We ran MACE-MPA-0 (machine-learned potential) on CsRbBr₂ (space group P3̄m1, #164) and found that its volume is 47.0 A^3/atom.

We ran PBEsol on Co2NiSi6 (space group C2/c) and found that its D_calc is 5.057 g/cm3, its mean distance to the closest neighbouring atom is 2.297 Å, its a is 6.523 Å, its cell parameter along the b axis is 11.28 Å, its c-axis lattice parameter is 6.531 Å and its angle β between the conventional lattice vectors a and c is 109.4 °.

We ran PBE on MgRuO₃ (space group Pnma, #62) and found that its D_calc is 5.636 g/cm3, its mean distance to the closest neighbouring atom is 1.992 Å, its a is 5.274 Å, its cell parameter along the b axis is 7.553 Å, its c-axis lattice parameter is 5.130 Å and its min. NN distance for Ru is 1.982 Å.

When CaBe2Ge2-type SrPt₂As₂ is calculated with SCAN, the electronic DOS in a window of about ±0.2 eV centered on the Fermi energy is 0.588 states/eV per atom.

When Ba₂ZrSnO₆ (space group Fm3̄m, #225) is calculated with HSEsol, the calculated energy band gap is 5.29 eV. As measured, BaZr0.5Sn0.5O3 (alloy, Pm-3m) has a band gap of 4.2 eV (UV-vis diffuse reflectance at room temperature).

When In₃Ag₅O₄ (space group C2/m, #12) is calculated with PBEsol, the mean distance between the silver site and the 2 closest atoms is 2.088 Å.

We ran r2SCAN on Ru₂CoNi (space group Pmmm, #47) and found that its magnetic moment is 0.59 μ_B/atom.

When FeMn₇C₂ (space group P4/mmm, #123) is calculated with r2SCAN, the magnetic moment is 1.98 μ_B/atom.

When Ti4V3N7 (space group C2/m) is calculated with PBEsol, the E_form is -1.66 eV/atom.

We ran HSE06 on MgMnS₂ (space group P4̄m2, #115) and found that its magnetic moment is 0.00 μ_B/atom.

We ran PBEsol on Hg₂ZnTe₃ (space group C2, #5) (+2% biaxial strain parallel to (100)) and found that its frequency of the lowest Γ-point optical mode (negative values denote imaginary frequencies) is 23.89 cm⁻¹.

We ran PET-OMAD-S (machine-learned potential) on NaCl-type AlAs (-1.5% biaxial strain parallel to (001)) and found that its volume is 17.6 A^3/atom. Experiment gives unstrained AlAs (F-43m) a volume of 22.67 Å³/atom (diffraction).

We ran PET-MAD-S 1.6 (machine-learned potential) on cubic ScN (uniaxially strained by -1.2% along [110]) and found that its volume is 11.1 A^3/atom. As measured, unstrained ScN (Fm-3m) has a volume of 10.94 Å³/atom (diffraction).

We ran PET-OMat-S (machine-learned potential) on BaAu₂Se₂ (space group I4/mmm, #139) and found that its frequency of the lowest Γ-point optical mode (negative values denote imaginary frequencies) is -68.65 cm⁻¹.

We ran PBEsol on LaLuTa2O8 (space group P2) and found that its conduction-band effective mass is 1.99 mₑ.

When Ba₃SnTi₂O₉ (space group P4/mmm, #123) (P = 4 GPa) is calculated with PET-OMat-S (machine-learned potential), the volume is 13.3 A^3/atom.

When HfSnSi₄Ge₆ (space group C222, #21) is calculated with LDA, the E_form is 0.17 eV/atom.

We ran PET-MAD-S 1.6 (machine-learned potential) on YAg₂InH₈ (space group I4̄, #82) and found that its frequency of the lowest Γ-point optical mode (negative values denote imaginary frequencies) is 37.53 cm⁻¹.

We ran PBEsol on InGaAlP₃ (space group Cm, #8) (uniaxially strained by +0.5% along [010]) and found that its conduction-band effective mass is 0.36 mₑ.

We ran r2SCAN on CdZn5S6 (space group P3m1) (at 0.5 GPa) and found that its hole effective mass (harmonic mean over directions) is 0.624 mₑ.

When TaNbN₂ (space group P6̄m2, #187) (uniaxially strained by +1% along [0001]) is calculated with PBE, the electronic DOS in a window of about ±0.2 eV centered on the Fermi energy is 0.058 states/eV per atom, the E_strained − E_unstrained is 2.320 meV/atom and the uniaxial stress (+ tensile, − compressive) is 7.274 GPa.

When TiNbRu₄Al₂ (space group R3̄m, #166) (+0.5% biaxial strain parallel to (0001)) is calculated with r2SCAN, the volume is 14.3 A^3/atom.

We ran SevenNet-0 (machine-learned potential) on Sr₂NbZrO₆ (space group P4/mmm, #123) and found that its isotropic shear modulus μ (Hill approximation) is 71.49 GPa and its Young's modulus (Voigt–Reuss–Hill average) is 186.2 GPa.

We ran PBE on Ta₂W₄CN₅ (space group P3m1, #156) and found that its E_form is -0.38 eV/atom.

When Al₂SeS (space group P6̄m2, #187) is calculated with PBE+D3(BJ), the conduction-band effective mass is 0.81 mₑ.

We ran PBE+D3(BJ) on tetradymite-type Sb₂SeTe₂ (space group R3̄m, #166) (+1% biaxial strain parallel to (0001)) (remark: without LO-TO splitting) and found that its highest-frequency Γ mode without LO–TO splitting is 176 cm⁻¹. Experimentally, unstrained Sb2SeTe2 (rhombohedral tetradymite-type, R-3m) has a highest zone-centre phonon of 168 cm⁻¹ (300 K, polarised micro-Raman).

When RbK₂Mn₂F₇ (space group I4/mmm, #139) (+0.5% biaxial strain parallel to (001)) is calculated with PBE (remark: not the ground state; without LO-TO splitting), the highest-frequency Γ mode without LO–TO splitting is 386 cm⁻¹.

We ran WC on PtOTe (space group P3m1, #156) (remark: doubtful) and found that its electronic DOS in a window of about ±0.2 eV centered on the Fermi energy is 0.094 states/eV per atom.

When spinel MnIn₂O₄ (+0.75% biaxial strain parallel to (001)) is calculated with PBE+U, the maximum site-projected spin moment is 4.702 μ_B.

When CsCl-type IrAl (P = 2 GPa) is calculated with MACE-MPA-0 (machine-learned potential), the volume is 13.5 A^3/atom.

We ran LDA on GeTaCSn (space group Pmm2, #25) and found that its electronic DOS in a window of about ±0.2 eV centered on the Fermi energy is 0.550 states/eV per atom and its mean magnitude of the group velocity on the Fermi surface is 4.196 10⁵ m/s.

We ran PBEsol on CsCl-type LiAg (space group Pm3̄m, #221) and found that its electronic DOS in a window of about ±0.2 eV centered on the Fermi energy is 0.293 states/eV per atom, its isotropic shear modulus μ (Hill approximation) is 14.61 GPa, its Young's modulus (Voigt–Reuss–Hill average) is 39.91 GPa, its elastic stiffness constant C11 is 53.62 GPa, its elastic stiffness constant C12 is 47.50 GPa and its elastic stiffness constant C44 is 35.38 GPa.